DFT results

| crystal | symmetry | system | method | remark | result | lab value |
|---|---|---|---|---|---|---|
| Nb4C3O2 | R-3m | - | r2SCAN | - | ρ_ph(300 K) along the best-conducting direction (r2SCAN) 97.55 μΩ cm; maximum-to-minimum directional resistivity ratio from the r²SCAN functional 21.74; phonon-limited resistivity at 77 K from the Ziman formula (r2SCAN) 20.81 μΩ cm; r2SCAN phonon-limited TCR at 300 K 0.386 % per K; Drude relaxation time at 300 K (r2SCAN) 2.7 fs; Drude plasma frequency calculated with r2SCAN 3.54 eV | - |
| AuKO2 | Cmce | - | r2SCAN | - | atomic volume 16.5 Å^3/atom | AuKO2 (Pmmm): volume = 15.75 Å³/atom (diffraction) |
| CoNbPb | F-43m | - | HSE06 | - | calculated smallest direct band-gap energy E_g,dir 1.57 eV | - |
| Co3Mn7O11 | P21 | - | r2SCAN+U | - | atomic volume 12.1 Å^3/atom | - |
| AlCsHgSe3 | P21/c | - | r2SCAN | - | magnetic moment per atom 0.00 μB per atom | - |
| LuTiTaO6 | Pnc2 | - | Meep, on r2SCAN with the gap of HSE06 | - | WGP extinction ratio at 193 nm 39.1 dB; WGP transmission T (λ = 193 nm) 19 % | - |
| NiO2 | Pa-3 | - | r2SCAN+U | - | atomic volume 9.1 Å^3/atom | - |
| MgN3Zr2 | C2/m | - | r2SCAN, for the best-conducting or the mean polarisation | - | E_pl of the lowest plasmon mode (best-conducting or average polarization) 1.88 eV | - |
| AgGeMg2PdSb | Pmm2 | - | r2SCAN+rVV10 | - | crystal density 6.24 g cm⁻³; E_hull (compound itself excluded from the hull) 83 meV/atom; cohesive energy 3.35 eV atom⁻¹; Fermi-level density of states 0.31 per eV per atom | - |
| MnO4Rh2 | P2/m | (001) surface | r2SCAN+U | may be polar | E_surf 1.36 J/m^2 | - |
| V3C8O6 | P-31m | - | PBEsol | the magnetic order is undecided | magnetic moment per atom 0.19 μB per atom | - |
| Cu2O5Pd3 | P42/m | - | r2SCAN+U | - | atomic volume 11.8 Å^3/atom | - |
| modderite (AsCo) | - | - | r2SCAN | - | G-modulus 87 GPa; Young's modulus E 220 GPa | - |
| Pd2STe | P-4m2 | - | r2SCAN | - | atomic volume 23.1 Å^3/atom | - |
| FeBe2Al4 | Cmcm | - | r2SCAN | - | calculated electronic band gap 0.00 eV | - |
| normal spinel Mg2O4Sn | - | temperature: 300 | r2SCAN | - | c-axis lattice thermal conductivity at 300 K from the Boltzmann transport equation with r2SCAN 27.70 W/m-K | - |
| As2Cd4GaInS4 | Cm | (010) surface | r2SCAN+rVV10 | - | E_surf 0.57 J/m^2 | - |
| Au2Sn | P-3m1 | - | r2SCAN+rVV10, from the Fermi surface | - | mean free-carrier plasma frequency ω_pl 8.70 eV | - |
| Cu3GeO4 | C2/m | temperature: 300 | Boltzmann equation in r2SCAN+U | - | average phonon linewidth-to-frequency ratio at 300 K from the Boltzmann transport equation with r2SCAN+U 1.14 %; coherence fraction κ_C/κ_L at 300 K (r2SCAN+U, BTE) 0.91 % | - |
| Al2PdRu | P4/mmm | (111) surface | r2SCAN | - | vacuum work function 4.81 eV | - |
| MgAl2Te4 | P-42m | - | HSE06 | - | calculated electronic band gap 2.34 eV | - |
| HoYRu2B4 | Pmc21 | - | r2SCAN | - | atomic volume 12.3 Å^3/atom | - |
| Nb2Ti | P21/m | - | r2SCAN | - | r2SCAN Fermi-surface spread of the superconducting gap Δ_k, including any spin-orbit correction 29 %; clean-limit London penetration depth (r2SCAN, with any spin-orbit correction) 76 nm; coherence length ξ of the defect-free superconductor from r2SCAN, with any correction for spin-orbit interaction 12 nm; λ × mean-squared phonon energy from r2SCAN (SOC correction included, if any) 340 meV²; ω_log (r2SCAN, with any SOC correction) 13.2 meV | - |
| BaLiN | P213 | - | r2SCAN+rVV10 | - | G-modulus 24 GPa; Young's modulus E 60 GPa | - |